DFT results

Q: What does SCAN give for Na2Be2AsP (C2/m)?
A: The volume per atom is 18 Å³ per atom.

Q: What does GAM give for RbIrSe2 (R-3m)?
A: The volume per atom is 25 Å³ per atom.

Task: estimate the DFT (r2SCAN) result for potassium yttrium iodide (K3YI6) (R-3, No. 148).
Answer: volume per atom 48 Å³ per atom

Q: What does DFT (r2SCAN) give for Nb2V3Fe intermetallic (R-3m, No. 166) (biaxially strained by +1.5% in the (0001) plane)?
A: The volume per atom is 15 Å³ per atom.

Q: What does mBEEF give for Sr5Mg intermetallic (P-62m, No. 189)?
A: The volume per atom is 51 Å³ per atom.

Task: estimate the DFT (r2SCAN) result for HfPb2GeO8 (Immm).
Answer: volume per atom 12 Å³ per atom

Q: What does optB86b-vdW give for lanthanum yttrium rhodium germanide (LaYRhGe) (Amm2, No. 38)?
A: The volume per atom is 23 Å³ per atom.

Task: estimate the DFT-LDA result for CuC2N3 (copper(I) dicyanamide) (Cmcm, No. 63) (biaxially strained by +1% in the (010) plane) (remark: doubtful: it relaxed to a cell whose proportions differ from the given one's by over 8%).
Answer: volume per atom 12 Å³ per atom

Task: estimate the DFT (r2SCAN) result for BePbSSe (R3m, No. 160).
Answer: volume per atom 26 Å³ per atom

Task: estimate the CHGNet 0.3.0 (machine-learned potential) result for NaLiCdTiO4 (I-4, No. 82) (biaxially strained by +1.5% in the (001) plane).
Answer: volume per atom 14 Å³ per atom

Task: estimate the rVV10 result for calcium aluminum selenide (Ca2Al2Se5) (P-3m1, No. 164).
Answer: volume per atom 27 Å³ per atom

Q: What does DFT (PBEsol) give for osmium ruthenium selenide (OsRu3Se8) (R-3, No. 148)?
A: The volume per atom is 17 Å³ per atom.

Q: What does PET-OMat-S (machine-learned potential) give for InGaNAs (Pmc21, No. 26)?
A: The volume per atom is 19 Å³ per atom.

Task: estimate the BLYP result for LaPbSbO6 (P312) (at 5 GPa).
Answer: volume per atom 15 Å³ per atom

Q: What does PET-OMAD-S (machine-learned potential) give for yttrium indium gallium selenide (Y4In3GaSe2) (Pm, No. 6)?
A: The volume per atom is 24 Å³ per atom.

Q: What does PET-OMat-S (machine-learned potential) give for MgIn2ZrN4 (I-42m)?
A: The volume per atom is 15 Å³ per atom.

Q: What does vdW-DF-C09 give for Mg4Zn3In intermetallic (P4/mmm, No. 123)?
A: The volume per atom is 19 Å³ per atom.

Task: estimate the PET-OMAD-S (machine-learned potential) result for B5N3PAs (Imm2, No. 44).
Answer: volume per atom 8 Å³ per atom

Task: estimate the SevenNet-l3i5 (machine-learned potential) result for In2Al2P3Sb (Cm, No. 8).
Answer: volume per atom 26 Å³ per atom

Q: What does DFT (PBEsol) give for Sr2CuInO3Se (P4/nmm, No. 129)?
A: The volume per atom is 16 Å³ per atom.

Q: What does PET-OMAD-S (machine-learned potential) give for Ga3BAsSb2P (Pm, No. 6)?
A: The volume per atom is 22 Å³ per atom.

Q: What does DFT (r2SCAN) give for WRh3 intermetallic (Pm-3m, No. 221)?
A: The volume per atom is 14 Å³ per atom.
Experiment gives WRh3 (P63/mmc) a volume of 14.00 Å³/atom (diffraction).

Q: What does MACE-MPA-0 (machine-learned potential) give for Fe2Co (Cmmm)?
A: The volume per atom is 12 Å³ per atom.

Task: estimate the PBE0+SOC result for CsPbO6I (P312, No. 149).
Answer: volume per atom 19 Å³ per atom

Task: estimate the GFN1-xTB (tight binding) result for WNb3SSe7 (P3m1, No. 156) (remark: doubtful: it relaxed to a cell whose proportions differ from the given one's by over 8%).
Answer: volume per atom 18 Å³ per atom

Task: estimate the vdW-DF3-opt1 result for CuPt-ordered InP0.5As0.5.
Answer: volume per atom 27 Å³ per atom

Q: What does r²SCAN+D3(BJ) give for potassium aluminum bismuth hydride (KAlBiH) (P3m1, No. 156)?
A: The volume per atom is 26 Å³ per atom.

Q: What does DFT (r2SCAN) give for Ca6SeTe2S3 (C2, No. 5)?
A: The volume per atom is 27 Å³ per atom.

Task: estimate the r²SCAN+rVV10 result for Ga3AlP2Sb2 (Cmm2, No. 35) (+1.5% strain applied along the [001] axis).
Answer: volume per atom 24 Å³ per atom

Q: What does hybrid DFT (HSE06) give for calcium platinum hydride (Ca2PtH4) (I4/mmm, No. 139)?
A: The volume per atom is 12 Å³ per atom.

Task: estimate the PET-MAD-S 1.6 (machine-learned potential) result for Rb2NbF4 (I4/mmm).
Answer: volume per atom 18 Å³ per atom

Task: estimate the PET-MAD-S 1.6 (machine-learned potential) result for Ta4Al3 (P6/mmm).
Answer: volume per atom 16 Å³ per atom